Simulation summary

## δ-AuSn in P63/mmc
PBE+D3(BJ) results
DOS within ~0.2 eV of EF: 0.323 states/eV per atom
Fermi velocity averaged over the Fermi surface: 11.37 10⁵ m/s
Hill shear modulus: 22.11 GPa
VRH-averaged elastic modulus E: 61.00 GPa
elastic stiffness coefficient c11: 102.8 GPa
elastic stiffness coefficient c12: 79.26 GPa
experiment: Young's modulus 87 GPa (δ, bulk specimen, nanoindentation)

## tin(II) telluride in Pm-3m, #221
LDA results
compression modulus: 52 GPa
experiment: SnTe (rock-salt, Fm-3m): bulk modulus 42 GPa

## aluminum nitride
GLLB-SC results
calculated Eg^dir: 6.800 eV
experiment: band gap 5.9 eV (hexagonal, 293 K)

## AlGaSb2 in Pm, #6, under uniaxial strain of +1.6% in the [010] direction, other dimensions fixed
CHGNet 0.3.0 (machine-learned potential) results
energy difference ΔE with respect to the unstrained lattice: 1.094 meV per atom
uniaxial stress (+ tensile, − compressive): 0.681 GPa

## K2NbO6Sb in P4/mmm, #123
GGA-PBEsol results
a-axis length: 3.987 angstrom
lattice constant c: 7.939 angstrom
D_calc: 5.117 g cm⁻³
avg. NN distance rNN: 2.152 angstrom

## Cs2PbBrI5 in I4mm
PET-OMAD-S (machine-learned potential) results
cell volume per atom: 42.4 Å3/atom

## GeO4Si in C2, #5, biaxially strained by -3% in the (001) plane
rigid-ion Morse (force field) results
energy difference ΔE with respect to the unstrained lattice: 7.919 meV per atom
half-trace of the in-plane stress tensor (compression negative): -1.947 GPa

## Na2NiO2 in Cmc21
GGA-PBEsol results
D_calc: 3.872 g cm⁻³
avg. NN distance rNN: 2.049 angstrom
a-axis length: 2.812 angstrom
lattice constant b: 10.01 angstrom
lattice constant c: 8.326 angstrom
shortest interatomic distance involving Ni: 1.871 angstrom
experiment: a = 2.82, b = 10.14, c = 8.28 Å (diffraction, on the paper's own axes)

## Ti2MoN3 in I4/mmm
LAK results
cell volume per atom: 10.0 Å3/atom

## CaZnO2 in C2/m
PBE+D3(BJ) results
calculated band gap: 2.53 eV

## AlCu2O4Sc in P-3m1, #164
rSCAN results
remark: doubtful
hole effective mass (harmonic mean over directions): 1.391 m₀

## NbO8Ti3 in Cmmm, #65
MACE-MPA-0 (machine-learned potential) results
cell volume per atom: 11.2 Å3/atom

## tetragonal BaTiO3 in P4mm, -1% uniaxial strain along [001]
GGA-PBE results
remark: without LO-TO splitting
highest-frequency Γ mode without LO–TO splitting: 559 cm⁻¹
experiment: unstrained BaTiO3 (P4mm): highest zone-centre phonon 515 cm⁻¹ (single crystal, Raman)

## K2La2Sb2O in Imm2
MACE-MPA-0 (machine-learned potential) results
remark: without LO-TO splitting
highest-frequency Γ mode without LO–TO splitting: 336 cm⁻¹

## AgAlCoTi in P4mm, #99, biaxially strained by -1.2% in the (001) plane
GGA-PBE results
DOS within ~0.2 eV of EF: 0.921 states/eV per atom
energy difference ΔE with respect to the unstrained lattice: 1.157 meV per atom
half-trace of the in-plane stress tensor (compression negative): -1.274 GPa

## Cd4SSe2Te in P3m1, +1% biaxial strain in the (0001) plane
GGA-PBEsol results
strain perpendicular to the (0001) plane: -0.942 %